Relaxed structures from a DFT study of Mo on Cd's site in CdTe (F-43m)

They can include metastable forms and reference structures, such as a clean host or a free molecule. Learned potentials proposed many of the starting structures, and made any amorphous part.

A periodic cell (Cd26MoTe27, charge -2, net moment 4 μB), relaxed in HSE06:
54
Lattice="9.7754 0 -9.7754 0 9.7754 -9.7754 9.7754 9.7754 0" pbc="T T T"
Cd 13.027 13.031 -19.505
Cd 16.322 16.309 -19.531
Te 17.953 17.923 -17.952
Te 11.422 11.408 -17.9
Te 14.67 14.677 -17.923
Cd 13.029 9.799 -16.293
Cd 9.817 13.032 -16.296
Cd 16.287 13.046 -16.285
Cd 19.533 16.31 -16.316
Cd 16.337 19.52 -16.332
Te 11.41 8.127 -14.675
Te 8.15 11.396 -14.678
Te 14.665 11.4 -14.662
Te 11.406 14.675 -14.657
Te 17.921 14.678 -14.668
Te 14.662 17.956 -14.661
Cd 6.512 6.542 -13.035
Cd 13.025 6.514 -13.021
Cd 9.785 9.776 -13.048
Cd 16.299 9.791 -13.031
Cd 6.513 13.015 -13.034
Cd 13.043 13.045 -13.038
Cd 19.513 13.033 -13.028
Cd 9.799 16.308 -13.008
Cd 12.99 19.523 -12.989
Te 11.406 4.858 -11.405
Te 8.152 8.147 -11.395
Te 14.678 8.127 -11.41
Te 4.868 11.397 -11.398
Te 11.41 11.4 -11.408
Te 17.902 11.408 -11.43
Te 8.141 14.653 -11.412
Te 14.654 14.679 -11.4
Te 11.367 17.93 -11.373
Mo 9.77 0.089 -9.771
Cd 9.777 6.498 -9.772
Cd 6.5 9.777 -9.764
Cd 13.051 9.774 -9.783
Cd 9.776 13.043 -9.774
Cd 16.301 13.029 -9.819
Cd 13.003 16.317 -9.795
Te 11.4 8.145 -8.151
Te 14.682 11.395 -8.152
Te 8.143 4.857 -8.146
Te 4.871 8.128 -8.14
Te 8.142 11.4 -8.141
Te 11.411 14.654 -8.14
Cd 6.527 6.514 -6.529
Cd 13.043 6.539 -6.51
Cd 9.768 9.775 -6.499
Cd 13.043 13.017 -6.513
Te 4.889 4.877 -4.887
Te 8.142 8.124 -4.876
Te 11.4 11.398 -4.873

A periodic cell (Cd26MoTe27, charge -4, net moment 4 μB), relaxed in HSE06:
54
Lattice="9.7754 0 -9.7754 0 9.7754 -9.7754 9.7754 9.7754 0" pbc="T T T"
Cd 16.401 16.388 -19.45
Te 18.152 18.202 -18.192
Te 14.658 14.673 -17.955
Te 11.461 11.272 -17.854
Cd 19.412 16.387 -16.439
Cd 16.386 19.427 -16.389
Cd 9.818 12.952 -16.311
Cd 16.291 13.084 -16.293
Cd 13.043 16.283 -16.288
Te 11.372 8.084 -14.672
Te 8.125 11.368 -14.669
Te 14.646 11.455 -14.679
Te 11.379 14.67 -14.672
Te 17.946 14.672 -14.665
Te 14.663 17.939 -14.663
Cd 9.788 9.766 -13.053
Cd 12.98 6.474 -13.011
Cd 6.519 13.026 -13.025
Cd 13.035 13.085 -13.032
Cd 16.282 16.273 -13.037
Cd 9.874 16.381 -12.934
Cd 12.93 19.426 -12.945
Te 17.866 11.207 -11.47
Te 11.373 4.787 -11.403
Te 8.151 8.134 -11.394
Te 14.643 8.087 -11.409
Te 4.871 11.37 -11.425
Te 11.402 11.406 -11.41
Te 8.138 14.67 -11.413
Te 14.656 14.675 -11.368
Te 11.127 18.2 -11.18
Cd 16.315 12.92 -9.873
Cd 12.877 16.391 -9.909
Mo 9.777 0.369 -9.772
Cd 9.771 6.46 -9.778
Cd 6.49 9.771 -9.764
Cd 13.051 9.768 -9.796
Cd 9.774 13.075 -9.776
Cd 3.231 12.95 -9.721
Te 8.145 4.788 -8.178
Te 4.872 8.09 -8.177
Te 11.393 8.129 -8.162
Te 8.138 11.407 -8.15
Te 14.67 11.365 -8.14
Te 11.404 14.669 -8.142
Cd 6.533 6.475 -6.575
Cd 9.755 9.764 -6.507
Cd 13.022 13.014 -6.534
Cd 3.317 9.698 -6.449
Te 4.88 4.871 -4.896
Te 8.143 8.085 -4.914
Te 11.411 11.364 -4.89
Cd 6.425 9.709 -3.356
Cd 9.687 12.923 -3.244

A periodic cell (Cd26MoTe27), relaxed in HSE06:
54
Lattice="9.7754 0 -9.7754 0 9.7754 -9.7754 9.7754 9.7754 0" pbc="T T T"
Cd 13.021 13.039 -19.53
Cd 16.317 16.324 -19.537
Te 11.324 11.324 -17.997
Te 18.017 18.005 -17.997
Te 14.672 14.669 -17.916
Cd 9.785 6.548 -16.291
Cd 6.541 9.782 -16.306
Cd 13.039 9.805 -16.286
Cd 16.312 13.058 -16.287
Cd 13.047 16.308 -16.277
Te 11.417 8.156 -14.652
Te 8.146 11.408 -14.655
Te 11.409 14.658 -14.662
Te 14.669 17.943 -14.654
Te 14.681 11.426 -14.648
Te 17.942 14.664 -14.649
Cd 9.788 3.249 -13.004
Cd 6.516 6.524 -13.034
Cd 13.047 6.529 -13.029
Cd 3.25 9.787 -13.003
Cd 9.776 9.789 -13.027
Cd 16.317 9.788 -13.01
Cd 13.039 13.053 -13.017
Cd 9.798 16.317 -13.014
Te 11.413 4.894 -11.398
Te 8.145 8.144 -11.405
Te 14.667 8.151 -11.397
Te 4.891 11.416 -11.393
Te 11.405 11.405 -11.4
Te 8.156 14.669 -11.397
Te 14.673 14.664 -11.387
Te 18.025 11.314 -11.305
Te 11.33 18.005 -11.311
Cd 6.545 3.247 -9.773
Cd 3.257 6.549 -9.765
Cd 9.778 6.533 -9.772
Mo 0.014 9.757 -9.763
Cd 6.523 9.79 -9.774
Cd 13.032 9.787 -9.767
Cd 9.781 13.046 -9.767
Te 8.147 4.895 -8.143
Te 11.409 8.142 -8.139
Te 4.898 8.156 -8.133
Te 8.151 11.405 -8.142
Te 14.664 11.403 -8.144
Te 11.407 14.667 -8.142
Cd 3.263 3.272 -6.513
Cd 9.774 3.259 -6.527
Cd 6.522 6.531 -6.502
Cd 9.783 9.787 -6.513
Te 4.89 4.887 -4.885
Te 8.156 8.147 -4.879
Te 11.411 11.403 -4.885
Cd 6.522 3.28 -3.247

A periodic cell (Cd26MoTe27, net moment 4 μB), relaxed in HSE06:
54
Lattice="9.7754 0 -9.7754 0 9.7754 -9.7754 9.7754 9.7754 0" pbc="T T T"
Mo 9.784 9.78 -19.542
Te 18.002 17.904 -17.97
Te 11.398 11.411 -17.915
Te 14.676 14.677 -17.911
Cd 6.56 9.775 -16.319
Cd 13.038 9.813 -16.284
Cd 16.304 13.048 -16.283
Cd 13.046 16.315 -16.28
Te 11.418 8.156 -14.657
Te 8.152 11.404 -14.67
Te 14.676 11.411 -14.651
Te 11.417 14.672 -14.654
Te 17.929 14.676 -14.657
Te 14.669 17.955 -14.655
Cd 9.783 3.282 -13.024
Cd 6.518 6.535 -13.03
Cd 13.045 6.536 -13.024
Cd 3.232 9.779 -12.988
Cd 9.78 9.789 -13.031
Cd 16.312 9.802 -13.018
Cd 13.043 13.045 -13.023
Te 11.414 4.894 -11.397
Te 8.148 8.152 -11.401
Te 14.678 8.153 -11.398
Te 4.875 11.406 -11.39
Te 11.408 11.405 -11.398
Te 17.945 11.411 -11.395
Te 8.143 14.65 -11.408
Te 14.666 14.675 -11.395
Te 11.344 17.906 -11.335
Cd 6.532 3.276 -9.777
Cd 13.034 3.284 -9.751
Cd 9.779 6.532 -9.77
Cd 6.519 9.79 -9.768
Cd 13.041 9.786 -9.769
Cd 9.782 13.047 -9.767
Cd 3.27 6.527 -9.749
Te 8.149 4.893 -8.14
Te 11.41 8.148 -8.139
Te 4.889 8.157 -8.134
Te 8.153 11.405 -8.141
Te 14.685 11.397 -8.147
Te 11.421 14.648 -8.129
Cd 3.275 3.254 -6.504
Cd 9.785 3.285 -6.51
Cd 0.03 6.521 -6.496
Cd 6.524 6.536 -6.508
Cd 9.782 9.787 -6.507
Te 4.892 4.888 -4.882
Te 8.153 8.149 -4.876
Te 11.408 11.399 -4.868
Cd 6.514 3.26 -3.255
Cd 9.774 6.518 -3.257
Cd 6.527 6.527 -0.002

A periodic cell (Cd26MoTe27, charge -1, net moment 1 μB), relaxed in HSE06:
54
Lattice="9.7754 0 -9.7754 0 9.7754 -9.7754 9.7754 9.7754 0" pbc="T T T"
Cd 13.02 13.014 -19.493
Cd 16.35 16.358 -19.513
Te 18.066 18.049 -18.066
Te 11.402 11.326 -17.911
Te 14.678 14.689 -17.929
Cd 16.363 19.503 -16.355
Cd 13.06 9.791 -16.26
Cd 9.814 13.015 -16.298
Cd 16.305 13.076 -16.286
Cd 13.056 16.315 -16.273
Cd 19.519 16.369 -16.339
Te 11.408 8.142 -14.652
Te 8.14 11.401 -14.67
Te 14.669 11.442 -14.657
Te 11.401 14.684 -14.655
Te 17.943 14.693 -14.663
Te 14.667 17.969 -14.656
Cd 6.508 6.537 -13.039
Cd 13.02 6.513 -13.012
Cd 9.78 9.798 -13.035
Cd 6.521 13.039 -13.023
Cd 19.504 13.004 -13.009
Cd 13.041 13.075 -13.021
Cd 9.821 16.35 -12.985
Cd 12.974 19.507 -12.958
Te 11.397 4.853 -11.393
Te 14.659 8.136 -11.402
Te 8.15 8.15 -11.396
Te 17.937 11.295 -11.396
Te 4.877 11.404 -11.399
Te 11.409 11.417 -11.398
Te 8.147 14.671 -11.408
Te 14.659 14.693 -11.379
Te 11.258 18.047 -11.265
Mo 9.787 0.138 -9.767
Cd 9.779 6.512 -9.768
Cd 6.513 9.798 -9.764
Cd 13.049 9.795 -9.769
Cd 16.318 12.998 -9.831
Cd 9.784 13.074 -9.764
Cd 12.981 16.371 -9.805
Te 8.15 4.852 -8.156
Te 4.893 8.143 -8.138
Te 11.406 8.147 -8.143
Te 8.155 11.415 -8.137
Te 14.68 11.404 -8.139
Te 11.416 14.678 -8.132
Cd 3.265 3.266 -6.512
Cd 6.536 6.514 -6.531
Cd 9.783 9.793 -6.495
Te 4.892 4.891 -4.881
Te 8.149 8.132 -4.891
Te 11.415 11.405 -4.869
Cd 6.498 9.777 -3.281

A periodic cell (Cd26MoTe27, charge -1, net moment 5 μB), relaxed in HSE06:
54
Lattice="9.7754 0 -9.7754 0 9.7754 -9.7754 9.7754 9.7754 0" pbc="T T T"
Cd 13.03 13.031 -19.497
Cd 16.326 16.338 -19.52
Te 11.431 11.411 -17.889
Te 14.675 14.684 -17.925
Te 17.942 17.947 -17.935
Cd 9.754 6.568 -16.312
Cd 13.041 9.812 -16.28
Cd 9.819 13.03 -16.293
Cd 16.298 13.07 -16.281
Cd 13.047 16.31 -16.28
Cd 16.323 19.535 -16.313
Te 11.415 8.144 -14.661
Te 8.147 11.409 -14.666
Te 14.669 11.425 -14.657
Te 11.402 14.681 -14.655
Te 17.937 14.687 -14.662
Te 14.667 17.947 -14.657
Cd 6.517 6.537 -13.031
Cd 13.021 6.516 -13.013
Cd 3.239 9.762 -13
Cd 9.784 9.793 -13.039
Cd 16.293 9.8 -13.035
Cd 6.524 13.04 -13.021
Cd 19.512 13.027 -13.02
Cd 13.043 13.069 -13.028
Cd 9.81 16.334 -13.005
Te 11.406 4.859 -11.399
Te 14.67 8.139 -11.408
Te 8.154 8.153 -11.392
Te 4.881 11.41 -11.396
Te 11.41 11.415 -11.399
Te 17.898 11.404 -11.43
Te 8.149 14.682 -11.404
Te 14.66 14.686 -11.388
Te 11.39 17.945 -11.386
Mo 9.783 0.086 -9.769
Cd 9.78 6.506 -9.768
Cd 3.235 6.568 -9.795
Cd 6.509 9.793 -9.761
Cd 13.052 9.789 -9.774
Cd 16.305 13.025 -9.818
Cd 9.782 13.072 -9.767
Te 8.146 4.859 -8.145
Te 4.885 8.145 -8.132
Te 11.404 8.149 -8.146
Te 8.152 11.415 -8.138
Te 14.675 11.409 -8.143
Te 11.412 14.685 -8.136
Cd 3.26 3.266 -6.516
Cd 6.535 6.516 -6.529
Cd 9.778 9.788 -6.495
Te 4.891 4.888 -4.882
Te 8.143 8.137 -4.88
Te 11.409 11.409 -4.874

A periodic cell (Cd26MoTe27, charge +2, net moment 2 μB), relaxed in DD-RSH-CAM with forces of up to 0.16 eV/Å left:
54
Lattice="9.7754 0 -9.7754 0 9.7754 -9.7754 9.7754 9.7754 0" pbc="T T T"
Te 11.258 11.274 -18.072
Te 18.004 18.019 -18.004
Te 14.662 14.652 -17.917
Te 11.4 8.158 -14.65
Te 14.664 11.412 -14.663
Te 11.409 14.65 -14.668
Te 17.919 14.653 -14.66
Te 14.662 17.913 -14.664
Te 8.158 11.392 -14.643
Cd 6.529 6.529 -13.02
Cd 9.778 9.777 -13
Cd 13.021 13.024 -13.019
Te 11.398 4.907 -11.396
Te 8.142 8.141 -11.406
Te 14.652 8.157 -11.399
Te 4.909 11.394 -11.391
Te 11.401 11.402 -11.402
Te 8.159 14.654 -11.394
Te 14.662 14.654 -11.406
Te 18.059 11.287 -11.262
Te 11.327 18.02 -11.318
Cd 9.775 6.556 -9.775
Cd 6.549 9.779 -9.77
Cd 13.002 9.777 -9.777
Cd 9.776 13.017 -9.774
Mo 9.768 19.482 -9.782
Cd 6.49 3.293 -9.704
Cd 3.293 6.498 -9.71
Te 8.153 4.906 -8.154
Te 14.64 11.392 -8.159
Te 11.391 14.652 -8.156
Te 11.405 8.14 -8.144
Te 4.901 8.159 -8.148
Te 8.15 11.402 -8.148
Cd 6.478 0.082 -6.477
Cd 3.259 3.274 -6.514
Cd 9.707 3.29 -6.493
Cd 0.059 6.497 -6.48
Cd 6.508 6.52 -6.502
Cd 13.023 6.529 -6.529
Cd 3.277 9.739 -6.497
Cd 9.772 9.776 -6.545
Cd 6.534 13.025 -6.529
Te 4.887 4.877 -4.888
Te 8.153 8.155 -4.896
Te 11.391 11.391 -4.908
Cd 3.3 0.084 -3.296
Cd 0.072 3.292 -3.282
Cd 6.518 3.276 -3.258
Cd 3.272 6.521 -3.268
Cd 9.726 6.496 -3.289
Cd 6.502 9.739 -3.273
Cd 3.284 3.292 -0.067
Cd 6.486 6.497 -0.056

A periodic cell (Cd26MoTe27, charge +1, net moment 3 μB), relaxed in DD-RSH-CAM:
54
Lattice="9.7754 0 -9.7754 0 9.7754 -9.7754 9.7754 9.7754 0" pbc="T T T"
Te 18.021 18.038 -18.028
Te 11.428 11.274 -17.888
Te 14.674 14.678 -17.933
Cd 9.777 13.032 -16.271
Te 14.665 11.449 -14.66
Te 17.933 14.676 -14.673
Te 14.664 17.934 -14.662
Te 11.408 8.134 -14.633
Te 8.157 11.396 -14.649
Te 11.401 14.679 -14.647
Cd 6.52 6.525 -13.029
Cd 9.78 9.778 -13.009
Cd 13.021 13.052 -13.007
Te 11.383 4.846 -11.383
Te 8.145 8.135 -11.402
Te 14.633 8.131 -11.412
Te 17.903 11.253 -11.432
Te 4.894 11.396 -11.393
Te 11.402 11.404 -11.397
Te 8.15 14.664 -11.402
Te 14.658 14.675 -11.385
Te 11.296 18.037 -11.308
Mo 9.779 0.114 -9.773
Cd 9.776 6.528 -9.773
Cd 6.534 9.777 -9.771
Cd 13.02 9.775 -9.777
Cd 3.267 13.026 -9.771
Cd 9.774 13.038 -9.775
Cd 16.295 13.017 -9.772
Cd 3.25 6.55 -9.744
Te 8.169 4.845 -8.165
Te 8.148 11.404 -8.151
Te 14.654 11.394 -8.157
Te 11.396 14.666 -8.152
Te 4.911 8.136 -8.141
Te 11.404 8.136 -8.147
Cd 6.519 0.047 -6.512
Cd 3.257 3.27 -6.522
Cd 6.526 6.477 -6.534
Cd 13.034 6.529 -6.519
Cd 0.03 6.55 -6.521
Cd 9.772 9.777 -6.535
Cd 6.536 13.051 -6.534
Cd 3.334 9.719 -6.435
Te 4.885 4.872 -4.889
Te 8.138 8.13 -4.922
Te 11.393 11.396 -4.902
Cd 3.259 0.047 -3.26
Cd 6.516 3.268 -3.255
Cd 9.744 6.546 -3.256
Cd 6.441 9.712 -3.338
Cd 9.781 13.026 -3.268
Cd 3.244 6.477 -3.245
Cd 6.524 6.547 -0.031

A periodic cell (Cd26MoTe27, net moment 2 μB), relaxed in DD-RSH-CAM:
54
Lattice="9.7754 0 -9.7754 0 9.7754 -9.7754 9.7754 9.7754 0" pbc="T T T"
Cd 13.03 13.002 -19.504
Te 18.042 18.011 -18.02
Te 11.438 11.32 -17.856
Te 14.676 14.685 -17.937
Cd 9.785 6.56 -16.303
Cd 6.559 9.771 -16.325
Cd 9.794 13.033 -16.27
Cd 16.307 13.066 -16.306
Te 8.149 11.396 -14.653
Te 14.665 11.452 -14.66
Te 17.931 14.683 -14.668
Te 14.665 17.952 -14.66
Te 11.416 8.124 -14.626
Te 11.405 14.688 -14.648
Cd 6.507 6.529 -13.034
Cd 9.781 9.779 -13.018
Cd 6.515 13.036 -13.022
Cd 13.029 13.066 -13.008
Te 17.891 11.298 -11.463
Te 11.39 4.826 -11.381
Te 8.149 8.132 -11.398
Te 14.647 8.125 -11.409
Te 4.878 11.393 -11.395
Te 11.407 11.407 -11.396
Te 8.146 14.666 -11.407
Te 14.657 14.683 -11.38
Te 11.28 18.012 -11.309
Mo 9.78 0.164 -9.772
Cd 9.775 6.5 -9.774
Cd 3.215 6.572 -9.785
Cd 16.333 6.568 -9.768
Cd 6.519 9.776 -9.773
Cd 13.034 9.774 -9.775
Cd 16.306 12.989 -9.82
Cd 9.776 13.052 -9.773
Te 8.157 4.824 -8.172
Te 11.4 8.13 -8.153
Te 8.144 11.406 -8.153
Te 14.67 11.392 -8.155
Te 4.896 8.129 -8.146
Te 11.403 14.67 -8.146
Cd 6.523 6.468 -6.555
Cd 13.048 6.535 -6.512
Cd 9.771 9.776 -6.529
Cd 13.035 13.038 -6.529
Cd 3.318 9.742 -6.448
Te 4.885 4.869 -4.889
Te 8.13 8.117 -4.931
Te 11.401 11.395 -4.901
Cd 6.459 9.733 -3.327
Cd 9.759 13.018 -3.267
Cd 3.245 6.469 -3.227
Cd 9.765 6.558 -3.247
Cd 12.994 9.771 -3.224

A periodic cell (Cd26MoTe27, charge -1, net moment 3 μB), relaxed in DD-RSH-CAM:
54
Lattice="9.7754 0 -9.7754 0 9.7754 -9.7754 9.7754 9.7754 0" pbc="T T T"
Cd 13.024 13.044 -19.504
Te 18.095 17.909 -18.046
Te 11.368 11.426 -17.908
Te 14.67 14.689 -17.906
Cd 16.429 19.451 -16.4
Cd 13.011 9.83 -16.307
Cd 9.802 13.075 -16.269
Cd 16.291 13.053 -16.276
Cd 13.073 16.35 -16.259
Te 11.419 8.146 -14.66
Te 8.149 11.394 -14.693
Te 14.671 11.401 -14.653
Te 17.908 14.702 -14.66
Te 14.683 18.017 -14.667
Te 11.436 14.694 -14.649
Cd 9.771 3.302 -13.037
Cd 13.057 6.548 -13.013
Cd 6.492 6.579 -13.045
Cd 9.782 9.799 -13.046
Cd 16.335 9.819 -13.006
Cd 6.492 12.981 -13.044
Cd 13.056 13.053 -13.024
Cd 9.787 16.285 -12.999
Cd 12.921 19.437 -12.921
Te 11.418 4.905 -11.394
Te 14.708 8.146 -11.387
Te 8.147 8.17 -11.396
Te 4.834 11.386 -11.4
Te 11.423 11.401 -11.4
Te 17.948 11.438 -11.403
Te 8.129 14.605 -11.424
Te 14.664 14.699 -11.4
Te 11.25 17.916 -11.264
Mo 9.769 0.073 -9.775
Cd 6.536 3.28 -9.802
Cd 9.78 6.539 -9.765
Cd 6.49 9.8 -9.767
Cd 13.074 9.795 -9.765
Cd 9.785 13.043 -9.766
Cd 12.989 16.303 -9.782
Cd 6.577 16.291 -9.749
Te 8.148 4.9 -8.138
Te 4.862 8.147 -8.145
Te 11.416 8.166 -8.138
Te 8.143 11.402 -8.133
Te 14.726 11.389 -8.142
Te 11.439 14.606 -8.113
Cd 3.3 3.205 -6.49
Cd 0.02 6.514 -6.526
Cd 6.515 6.546 -6.518
Cd 9.783 9.796 -6.485
Te 4.895 4.886 -4.88
Te 8.153 8.136 -4.87
Te 11.414 11.393 -4.841

A periodic cell (Cd26MoTe27, charge -1, net moment 5 μB), relaxed in DD-RSH-CAM with forces of up to 0.11 eV/Å left:
54
Lattice="9.7754 0 -9.7754 0 9.7754 -9.7754 9.7754 9.7754 0" pbc="T T T"
Cd 13.018 13.047 -19.502
Te 11.398 11.432 -17.908
Te 14.669 14.677 -17.914
Te 17.97 17.884 -17.938
Cd 13.011 9.836 -16.305
Cd 9.812 13.061 -16.289
Cd 16.289 13.056 -16.272
Cd 13.058 16.325 -16.274
Cd 16.368 19.504 -16.34
Te 11.422 8.145 -14.668
Te 8.156 11.402 -14.68
Te 14.67 11.403 -14.654
Te 11.42 14.681 -14.653
Te 17.923 14.686 -14.657
Te 14.672 17.967 -14.658
Cd 9.759 3.289 -13.02
Cd 13.054 6.548 -13.016
Cd 6.512 6.554 -13.034
Cd 9.79 9.791 -13.045
Cd 16.331 9.829 -13.005
Cd 6.501 12.995 -13.036
Cd 13.057 13.054 -13.031
Cd 9.787 16.292 -13.007
Cd 12.98 19.5 -12.975
Te 11.419 4.904 -11.399
Te 14.707 8.145 -11.395
Te 8.151 8.167 -11.394
Te 4.852 11.397 -11.394
Te 11.424 11.402 -11.401
Te 17.929 11.445 -11.411
Te 8.139 14.626 -11.413
Te 14.667 14.686 -11.396
Te 11.371 17.89 -11.371
Mo 9.772 0.066 -9.775
Cd 6.543 3.281 -9.804
Cd 9.782 6.533 -9.765
Cd 6.493 9.791 -9.76
Cd 13.073 9.788 -9.771
Cd 9.785 13.042 -9.765
Cd 6.559 16.293 -9.75
Cd 13.008 16.301 -9.777
Te 8.146 4.902 -8.133
Te 4.861 8.147 -8.135
Te 11.414 8.164 -8.139
Te 8.142 11.402 -8.132
Te 14.712 11.398 -8.144
Te 11.429 14.628 -8.122
Cd 3.292 3.219 -6.496
Cd 0.012 6.521 -6.522
Cd 6.516 6.547 -6.513
Cd 9.777 9.789 -6.487
Te 4.894 4.884 -4.88
Te 8.147 8.141 -4.864
Te 11.409 11.402 -4.856

A periodic cell (Cd26MoTe27, charge +4), relaxed in DD-RSH-CAM with forces of up to 0.10 eV/Å left:
54
Lattice="9.7754 0 -9.7754 0 9.7754 -9.7754 9.7754 9.7754 0" pbc="T T T"
Te 11.197 11.205 -18.136
Te 18.061 18.068 -18.062
Te 14.686 14.682 -17.88
Te 14.669 11.474 -14.657
Te 17.888 14.675 -14.677
Te 14.665 17.89 -14.663
Te 11.391 8.161 -14.637
Te 8.175 11.366 -14.635
Te 11.446 14.683 -14.639
Cd 6.539 6.545 -13.01
Cd 9.784 9.768 -12.969
Cd 12.997 13.017 -12.99
Te 11.377 4.91 -11.378
Te 8.142 8.141 -11.407
Te 14.637 8.157 -11.394
Te 4.913 11.365 -11.372
Te 11.399 11.395 -11.4
Te 8.163 14.624 -11.387
Te 14.647 14.675 -11.438
Te 11.27 18.069 -11.26
Te 18.113 11.22 -11.206
Cd 9.775 6.591 -9.775
Cd 6.582 9.768 -9.764
Cd 12.97 9.763 -9.787
Cd 9.772 12.978 -9.777
Mo 9.768 19.501 -9.783
Cd 3.338 6.441 -9.653
Cd 6.38 3.393 -9.635
Te 8.171 4.909 -8.175
Te 4.913 8.161 -8.159
Te 14.633 11.362 -8.179
Te 11.38 14.625 -8.17
Te 11.405 8.141 -8.145
Te 8.151 11.394 -8.15
Cd 9.763 9.762 -6.577
Cd 6.561 13.018 -6.553
Cd 3.263 3.262 -6.513
Cd 6.5 6.502 -6.5
Cd 13.013 6.551 -6.538
Cd 6.42 0.121 -6.419
Cd 9.625 3.419 -6.357
Cd 0.12 6.442 -6.435
Cd 3.396 9.652 -6.378
Te 4.883 4.861 -4.891
Te 8.156 8.155 -4.914
Te 11.373 11.363 -4.918
Cd 3.36 0.122 -3.358
Cd 0.143 3.395 -3.395
Cd 6.401 9.657 -3.375
Cd 6.507 3.264 -3.265
Cd 9.66 6.448 -3.327
Cd 3.276 6.504 -3.275
Cd 3.412 3.415 -0.144
Cd 6.445 6.447 -0.117

A periodic cell (Cd26MoTe27, charge -2, net moment 2 μB), relaxed in DD-RSH-CAM:
54
Lattice="9.7754 0 -9.7754 0 9.7754 -9.7754 9.7754 9.7754 0" pbc="T T T"
Cd 13.008 13.003 -19.474
Cd 16.366 16.334 -19.488
Te 18.103 18.006 -18.092
Te 11.365 11.328 -17.957
Te 14.667 14.684 -17.922
Cd 19.492 16.332 -16.357
Cd 16.401 19.447 -16.395
Cd 13.02 9.809 -16.302
Cd 9.843 13.004 -16.314
Cd 16.286 13.063 -16.283
Cd 13.066 16.322 -16.265
Te 11.401 8.121 -14.674
Te 8.141 11.393 -14.689
Te 14.668 11.409 -14.659
Te 11.412 14.679 -14.665
Te 17.917 14.69 -14.665
Te 14.663 18 -14.658
Cd 9.777 9.781 -13.058
Cd 16.264 16.322 -13.054
Cd 13.017 6.518 -13.014
Cd 16.313 9.8 -13.02
Cd 6.513 13.009 -13.033
Cd 19.482 13.009 -13.017
Cd 13.048 13.061 -13.037
Cd 9.845 16.331 -12.966
Cd 12.927 19.451 -12.925
Te 11.403 4.849 -11.403
Te 8.149 8.143 -11.397
Te 14.677 8.122 -11.401
Te 17.969 11.333 -11.379
Te 4.857 11.394 -11.405
Te 11.408 11.399 -11.408
Te 8.134 14.648 -11.419
Te 14.656 14.69 -11.396
Te 11.213 18.026 -11.228
Cd 16.319 12.997 -9.856
Mo 9.762 0.106 -9.773
Cd 9.776 6.488 -9.772
Cd 6.488 9.783 -9.77
Cd 13.061 9.781 -9.775
Cd 9.776 13.063 -9.773
Cd 12.954 16.349 -9.841
Te 8.143 4.847 -8.15
Te 4.871 8.124 -8.149
Te 11.4 8.141 -8.149
Te 8.142 11.399 -8.141
Te 14.694 11.391 -8.144
Te 11.42 14.648 -8.132
Cd 6.534 6.519 -6.537
Cd 9.775 9.782 -6.487
Cd 13.044 13.01 -6.513
Te 4.889 4.882 -4.887
Te 8.152 8.118 -4.877
Te 11.41 11.396 -4.862

A periodic cell (Cd26MoTe27, charge -2, net moment 4 μB), relaxed in DD-RSH-CAM:
54
Lattice="9.7754 0 -9.7754 0 9.7754 -9.7754 9.7754 9.7754 0" pbc="T T T"
Cd 13.027 13.031 -19.505
Cd 16.322 16.307 -19.532
Te 11.43 11.412 -17.893
Te 14.67 14.678 -17.923
Te 17.953 17.916 -17.95
Cd 13.031 9.796 -16.291
Cd 9.816 13.031 -16.296
Cd 16.287 13.045 -16.286
Cd 19.536 16.308 -16.315
Cd 16.34 19.516 -16.333
Te 11.411 8.126 -14.674
Te 8.15 11.396 -14.68
Te 14.665 11.4 -14.662
Te 11.407 14.676 -14.657
Te 17.92 14.681 -14.669
Te 14.662 17.958 -14.66
Cd 6.511 6.543 -13.034
Cd 13.026 6.513 -13.02
Cd 9.784 9.775 -13.048
Cd 16.298 9.788 -13.033
Cd 6.511 13.013 -13.036
Cd 13.042 13.044 -13.037
Cd 19.514 13.036 -13.032
Cd 9.798 16.306 -13.008
Cd 12.988 19.52 -12.987
Te 11.406 4.858 -11.405
Te 8.152 8.148 -11.395
Te 14.679 8.126 -11.409
Te 4.867 11.397 -11.399
Te 11.41 11.4 -11.408
Te 17.893 11.418 -11.441
Te 8.14 14.652 -11.413
Te 14.652 14.682 -11.4
Te 11.366 17.926 -11.373
Mo 9.765 0.101 -9.771
Cd 9.777 6.497 -9.772
Cd 6.499 9.777 -9.764
Cd 13.052 9.774 -9.782
Cd 9.776 13.044 -9.774
Cd 16.298 13.031 -9.819
Cd 13.001 16.317 -9.793
Te 11.399 8.146 -8.151
Te 14.685 11.395 -8.152
Te 8.144 4.856 -8.147
Te 4.872 8.128 -8.139
Te 8.142 11.401 -8.14
Te 11.413 14.652 -8.138
Cd 6.528 6.513 -6.529
Cd 13.043 6.54 -6.51
Cd 9.768 9.775 -6.498
Cd 13.046 13.014 -6.512
Te 4.889 4.878 -4.887
Te 8.143 8.124 -4.876
Te 11.401 11.399 -4.871
